{"compound": "Zn3PSb", "space_group": "Pmm2", "method": "DFT (PBEsol)", "lattice constant a [Å]": 3.952, "lattice constant b [Å]": 4.170, "lattice constant c [Å]": 6.249, "density [g/cm³]": 5.625, "mean distance to the nearest neighbour [Å]": 2.492}
{"compound": "TaNb3N4", "space_group": "R-3m", "system": "at 1.5 GPa", "method": "r2SCAN meta-GGA", "lattice constant a [Å]": 3.105, "lattice constant c [Å]": 30.65, "density [g/cm³]": 10.04, "mean distance to the nearest neighbour [Å]": 2.190}
{"compound": "ordered Cd0.875Zn0.125Se", "space_group": "P3m1", "method": "r2SCAN meta-GGA", "lattice constant a [Å]": 4.294, "lattice constant c [Å]": 28.20, "density [g/cm³]": 5.473, "mean distance to the nearest neighbour [Å]": 2.618, "shortest distance from Zn to its first shell of neighbours [Å]": 2.457, "longest distance from Zn to its first shell of neighbours [Å]": 2.571}
{"compound": "W3O5Se4", "space_group": "Amm2", "method": "rev-vdW-DF2", "lattice constant a [Å]": 3.761, "lattice constant b [Å]": 7.578, "lattice constant c [Å]": 18.84, "density [g/cm³]": 5.861, "mean distance to the nearest neighbour [Å]": 2.030, "shortest distance from W to its first shell of neighbours [Å]": 1.741}
{"compound": "Ni9PtFe2", "space_group": "P4/mmm", "system": "+2% biaxial strain in the (001) plane", "method": "DFT (PBEsol)", "lattice constant a [Å]": 3.602, "lattice constant c [Å]": 10.29, "density [g/cm³]": 10.39, "mean distance to the nearest neighbour [Å]": 2.461, "shortest distance from Ni to its first shell of neighbours [Å]": 2.438, "longest distance from Ni to its first shell of neighbours [Å]": 2.557}
{"compound": "Zr5C2N3", "space_group": "R-3m", "method": "DFT (PBEsol)", "lattice constant a [Å]": 3.258, "lattice constant c [Å]": 39.81, "density [g/cm³]": 7.109, "mean distance to the nearest neighbour [Å]": 2.291, "shortest distance from C to its first shell of neighbours [Å]": 2.291, "longest distance from C to its first shell of neighbours [Å]": 2.302}
{"compound": "HgMgH3F", "space_group": "Amm2", "system": "at 8 GPa", "method": "DFT (PBEsol)", "lattice constant a [Å]": 2.999, "lattice constant b [Å]": 6.101, "lattice constant c [Å]": 6.759, "density [g/cm³]": 6.632, "mean distance to the nearest neighbour [Å]": 1.832, "shortest distance from H to its first shell of neighbours [Å]": 1.734}
{"compound": "δ-TiH2", "space_group": "Fm-3m", "method": "DFT (PBE)", "lattice constant a [Å]": 4.423, "density [g/cm³]": 3.830, "mean distance to the nearest neighbour [Å]": 1.915, "shortest distance from Ti to its first shell of neighbours [Å]": 1.915, "longest distance from Ti to its first shell of neighbours [Å]": 1.915, "experiment": "a = 4.454 Å (CaF2 type), density = 3.75 g/cm³ (fcc)"}
{"compound": "InCoKF6", "space_group": "Imma", "method": "PBE+U", "lattice constant a [Å]": 7.456, "lattice constant b [Å]": 7.857, "lattice constant c [Å]": 11.02}
{"compound": "Ge2TeSe", "space_group": "Pmc21", "system": "-1.2% biaxial strain in the (001) plane", "method": "rVV10", "lattice constant a [Å]": 4.084, "lattice constant b [Å]": 4.491, "lattice constant c [Å]": 11.94, "density [g/cm³]": 5.337, "mean distance to the nearest neighbour [Å]": 2.665, "shortest distance from Ge to its first shell of neighbours [Å]": 2.589}
{"compound": "HfZr3C2N2", "space_group": "Cm", "system": "-4.5% biaxial strain in the (001) plane", "method": "DFT-LDA", "lattice constant a [Å]": 10.24, "lattice constant b [Å]": 3.087, "lattice constant c [Å]": 5.755, "density [g/cm³]": 9.363, "mean distance to the nearest neighbour [Å]": 2.199, "shortest distance from C to its first shell of neighbours [Å]": 2.188}
{"compound": "PbO", "system": "two-dimensional crystal, +0.5% uniaxial strain along a shortest lattice vector", "method": "DFT (PBEsol)", "lattice constant a [Å]": 4.740, "lattice constant b [Å]": 5.516, "mean distance to the nearest neighbour [Å]": 2.228, "height between the outermost atoms [Å]": 2.709, "shortest distance from O to its first shell of neighbours [Å]": 2.228, "longest distance from O to its first shell of neighbours [Å]": 2.471}
{"compound": "AlB7N8", "space_group": "Pmm2", "method": "r2SCAN+D3(BJ)", "lattice constant a [Å]": 2.570, "lattice constant b [Å]": 12.95, "lattice constant c [Å]": 4.517, "density [g/cm³]": 2.372, "mean distance to the nearest neighbour [Å]": 1.473}
{"compound": "ordered Hf0.5Ti0.5O2", "space_group": "I-4m2", "method": "DFT (PBEsol)", "lattice constant a [Å]": 3.885, "lattice constant c [Å]": 10.04, "density [g/cm³]": 6.364, "mean distance to the nearest neighbour [Å]": 1.978, "shortest distance from Hf to its first shell of neighbours [Å]": 2.017, "longest distance from Hf to its first shell of neighbours [Å]": 2.142, "experiment": "Hf0.5Ti0.5O2 (Pbcn): density = 7.21 g/cm³"}
{"compound": "In2CTe", "space_group": "R3m", "system": "+2% biaxial strain in the (0001) plane", "method": "DFT (PBE)", "lattice constant a [Å]": 4.093, "lattice constant c [Å]": 21.89, "density [g/cm³]": 5.792, "mean distance to the nearest neighbour [Å]": 2.410, "shortest distance from In to its first shell of neighbours [Å]": 2.201, "longest distance from In to its first shell of neighbours [Å]": 2.387}
{"compound": "SnHfSrBaO6", "space_group": "F-43m", "method": "DFT (PBEsol)", "lattice constant a [Å]": 8.212, "density [g/cm³]": 7.413, "mean distance to the nearest neighbour [Å]": 2.222, "shortest distance from O to its first shell of neighbours [Å]": 2.051, "longest distance from O to its first shell of neighbours [Å]": 2.055}
{"compound": "TiVN2", "space_group": "R-3m", "method": "r2SCAN meta-GGA", "lattice constant a [Å]": 2.957, "lattice constant c [Å]": 14.39, "density [g/cm³]": 5.800, "mean distance to the nearest neighbour [Å]": 2.083}
{"compound": "PtGe3Se3Te", "space_group": "P4/mmm", "system": "+1% uniaxial strain along [110]", "method": "r2SCAN meta-GGA", "lattice constant a [Å]": 5.604, "lattice constant c [Å]": 5.498, "density [g/cm³]": 7.476, "mean distance to the nearest neighbour [Å]": 2.749, "shortest distance from Pt to its first shell of neighbours [Å]": 2.749, "longest distance from Pt to its first shell of neighbours [Å]": 2.802}
{"compound": "Ag3PS4", "space_group": "Pmn21", "system": "+2.4% biaxial strain in the (001) plane", "method": "r2SCAN meta-GGA", "lattice constant a [Å]": 7.800, "lattice constant b [Å]": 7.100, "lattice constant c [Å]": 6.285, "density [g/cm³]": 4.607, "mean distance to the nearest neighbour [Å]": 2.242, "shortest distance from P to its first shell of neighbours [Å]": 2.046, "experiment": "Ag3PS4 (Pmn21): a = 7.638, b = 6.853, c = 6.498 Å (single crystal, 296 K, single-crystal XRD, on the paper's own axes)"}
{"compound": "VHfSe4", "space_group": "P2/m", "method": "PBE+D3(BJ)", "lattice constant a [Å]": 5.932, "lattice constant b [Å]": 3.532, "lattice constant c [Å]": 6.139, "density [g/cm³]": 7.040, "mean distance to the nearest neighbour [Å]": 2.549, "β of the conventional cell [°]": 90.12}
{"compound": "In13Ni9Er4", "space_group": "P-6m2", "method": "DFT (PBE)", "lattice constant a [Å]": 11.83, "lattice constant c [Å]": 4.186}
{"compound": "FeCa2SbO6", "space_group": "P21/m", "system": "at 4.5 GPa", "method": "DFT (PBE)", "remark": "not the ground state", "lattice constant a [Å]": 5.456, "lattice constant b [Å]": 7.675, "lattice constant c [Å]": 5.603, "density [g/cm³]": 5.007, "mean distance to the nearest neighbour [Å]": 2.051, "shortest distance from Fe to its first shell of neighbours [Å]": 1.969}
{"compound": "SnCuLu", "space_group": "P63mc", "method": "DFT (PBEsol)", "lattice constant a [Å]": 4.428, "lattice constant c [Å]": 7.013, "density [g/cm³]": 9.965, "mean distance to the nearest neighbour [Å]": 2.706, "experiment": "a = 4.464, c = 7.09 Å (powder and single-crystal XRD)"}
{"compound": "orthorhombic TiBaO3", "system": "at 5 GPa", "method": "DFT (PBEsol)", "lattice constant a [Å]": 3.932, "lattice constant b [Å]": 5.580, "lattice constant c [Å]": 5.584, "density [g/cm³]": 6.322, "mean distance to the nearest neighbour [Å]": 2.082, "shortest distance from Ba to its first shell of neighbours [Å]": 2.745, "experiment": "TiBaO3 (Amm2): a = 3.99, b = 5.669, c = 5.682 Å (diffraction, on the paper's own axes); TiBaO3 (P4mm) at ambient pressure: density = 6.017 g/cm³ (theoretical (fully dense) density)"}
{"compound": "WMoSi4", "space_group": "Cmmm", "method": "DFT (PBE)", "lattice constant a [Å]": 4.559, "lattice constant b [Å]": 7.871, "lattice constant c [Å]": 4.559, "density [g/cm³]": 7.959, "mean distance to the nearest neighbour [Å]": 2.608}
{"compound": "Ge5SiN8", "space_group": "F-43m", "system": "+1.5% uniaxial strain along [111]", "method": "DFT (PBEsol)", "lattice constant a [Å]": 8.184, "density [g/cm³]": 6.101, "mean distance to the nearest neighbour [Å]": 1.890, "shortest distance from N to its first shell of neighbours [Å]": 1.817, "longest distance from N to its first shell of neighbours [Å]": 2.019, "mean transverse strain [%]": -0.192}
{"compound": "InFeBa2F9", "space_group": "P21", "method": "PBE+U", "lattice constant a [Å]": 6.009, "lattice constant b [Å]": 7.930, "lattice constant c [Å]": 9.162, "β of the conventional cell [°]": 92.90}
{"compound": "Y2ScInN4", "space_group": "P2/m", "system": "-1.5% biaxial strain in the (010) plane", "method": "DFT (PBEsol)", "lattice constant a [Å]": 5.658, "lattice constant b [Å]": 3.375, "lattice constant c [Å]": 5.731, "density [g/cm³]": 6.375, "mean distance to the nearest neighbour [Å]": 2.310, "shortest distance from In to its first shell of neighbours [Å]": 2.340}
{"compound": "SnCuCo2", "space_group": "F-43m", "system": "at 1.5 GPa", "method": "DFT (PBEsol)", "lattice constant a [Å]": 5.898, "density [g/cm³]": 9.716, "mean distance to the nearest neighbour [Å]": 2.554, "mean distance from the Co site to its 8 nearest neighbours [Å]": 2.554}
{"compound": "VMnSr4O8", "space_group": "Cmmm", "method": "PBE+U", "lattice constant a [Å]": 5.573, "lattice constant b [Å]": 12.47, "lattice constant c [Å]": 5.573}
{"compound": "Co6MgGe6", "space_group": "P6/mmm", "method": "DFT (PBEsol)", "lattice constant a [Å]": 4.993, "lattice constant c [Å]": 7.626, "density [g/cm³]": 8.206, "mean distance to the nearest neighbour [Å]": 2.417, "shortest distance from Ge to its first shell of neighbours [Å]": 2.389, "longest distance from Ge to its first shell of neighbours [Å]": 2.584, "experiment": "a = 5.071, c = 7.745 Å (diffraction)"}
{"compound": "CdZn4S5", "space_group": "R3m", "method": "r2SCAN meta-GGA", "lattice constant a [Å]": 3.865, "lattice constant c [Å]": 47.90, "density [g/cm³]": 4.296, "mean distance to the nearest neighbour [Å]": 2.348}